First-principles data

ordered Sn0.25Si0.75 (space group R3m), -1.5% uniaxial strain along [0001]
functional: CHGNet 0.3.0 (machine-learned potential)
volume: 23.9 Å³ per atom

Ba3Sn2O7 (space group I4/mmm)
functional: PBE
bulk modulus: 109 GPa

Cs2Se3 (space group Cmc21)
functional: PET-OMat-S (machine-learned potential)
volume: 40.9 Å³ per atom
experiment: volume 37.86 Å³/atom (diffraction)

wurtzite gallium phosphide
functional: PBEsol+D3(BJ)
remark: without LO-TO splitting
highest zone-center phonon frequency: 382 cm⁻¹
experiment: GaP (F-43m): highest zone-centre phonon 364.8 cm⁻¹ (far-infrared ellipsometry)

Sb2Se2Te (space group R3m), +2% biaxial strain in the (0001) plane
functional: PET-MAD-S 1.6+D3(BJ) (machine-learned potential)
volume: 29.4 Å³ per atom
experiment: unstrained Sb2Se2Te (R3m): volume 28.79 Å³/atom (diffraction)

ordered Cs0.5Rb0.5I4 (space group Pc), +2% biaxial strain in the (001) plane
functional: HSE06@PBE
computed band gap: 2.61 eV

ordered PdGe0.25Si0.75 (space group Pm)
functional: MACE-MPA-0 (machine-learned potential)
lowest optical phonon at the zone centre (negative if imaginary): 78.56 cm⁻¹

yttrium metaborate (space group Ibam)
functional: r²SCAN
longest distance from B to its first shell of neighbours: 1.462 Å

CrNiBr6, sheet
functional: PBEsol
density of states within about 0.2 eV of the Fermi level: 0.764 states/eV per atom
spin polarisation near the Fermi level: -75.08 %
largest spin moment on one atom: 2.655 μB

orthorhombic lanthanum scandate, +1% biaxial strain in the (001) plane
functional: PBEsol
hole mass (harmonic mean over directions): 1.516 m_e
energy relative to the unstrained cell: 1.959 meV/atom
mean in-plane stress, positive in tension: 2.559 GPa

In2GaN3 (space group P3m1), -3% biaxial strain in the (0001) plane
functional: PBEsol
lattice constant a: 3.314 Å
lattice constant c: 17.08 Å
density: 6.980 g/cm³
mean distance to the nearest neighbour: 2.023 Å
shortest distance from Ga to its first shell of neighbours: 1.915 Å
longest distance from Ga to its first shell of neighbours: 2.008 Å

BaPbHf2O6 (space group P4/mmm), -0.8% biaxial strain in the (001) plane
functional: PBE
mean electron effective mass: 0.65 electron masses

h-yttrium orthoferrite (space group P63/mmc), +1.5% biaxial strain in the (0001) plane
functional: r²SCAN
remark: not the ground state
net magnetic moment: 1.00 μB per atom

Nb4Ge3C (space group P-43m)
functional: revTPSS
density of states within about 0.2 eV of the Fermi level: 0.717 states/eV per atom

CoAuSe4 (space group P21/c), -2% biaxial strain in the (001) plane
functional: PET-MAD-S 1.6 (machine-learned potential)
volume: 19.1 Å³ per atom

Co3Ni3Sn4S4 (space group Cm), -1.6% biaxial strain in the (001) plane
functional: LDA
density of states within about 0.4 eV of the Fermi level: 0.623 states/eV per atom